Formula & Space group & Theory & Result & expt. \\
\hline
CaLa8Sc7O24 & P-1, no. 2 & DFT-HSE06 & theoretical density 5.68 g/cc; ΔE vs. competing phases 59 meV atom⁻¹ & - \\
Mg3Al2Se6 & R3, no. 146 & r2SCAN+rVV10 & ΔH_f -1.2 eV/atom & - \\
diaspore (AlO(OH)) & - & r2SCAN+rVV10 & cell volume per atom 7 A^3/atom & volume = 7.37 Å³/atom (diffraction) \\
In4Se3S2 & C2/m & r2SCANh & theoretical density 5.69 g/cc; ΔE vs. competing phases 104 meV atom⁻¹ & - \\